Y(OH)$_2$Br [P2$_1$/m] | rev-vdW-DF2 | volume per atom 12.7 Å^3/atom
K2BeGeSe4 [I-42m] | r2SCAN+rVV10 | volume per atom 24.4 Å^3/atom
Ni$_3$Pb$_2$Se$_2$ shandite | DFT (r2SCAN) | volume per atom 18.9 Å^3/atom [experiment: volume 18.59 Å³/atom (diffraction)]
MgVO(PO$_4$)F$_2$ [Aea2] | DFT (r2SCAN) | volume per atom 11.8 Å^3/atom